HSE06+D3 gives post-perovskite calcium iridate a spin moment of Ir of 0.47 μB.
HSE06+D3 gives CsCl-type ZrIr a spin moment of Ir of 0.34 μB.
vdW-DF3-opt2 gives α-lithium iridate a spin moment of Ir of 0.50 μB. When Li2IrO3 (C2/m) is measured, the ordered moment is 0.4 μB (for Ir, 5.9 K, neutron powder diffraction).
rev-vdW-DF2 gives IrO2 (iridium dioxide) (P42/mnm, No. 136) a spin moment of Ir of 0.00 μB.
vdW-DF3-opt2 gives HoIr (Pm-3m, No. 221) (remark: 4f moments left out) a spin moment of Ir of 0.00 μB.
r²SCAN predicts that B2 YIr (Pm-3m) has a spin moment of Ir of 0.23 μB.
vdW-DF-cx gives BaIrO3 (Pm-3m) a spin moment of Ir of 0.00 μB.
rVV10 predicts that α-sodium iridate has a spin moment of Ir of 0.47 μB. When it is measured, the ordered moment is 0.22 μB (for Ir, zigzag order, neutron diffraction).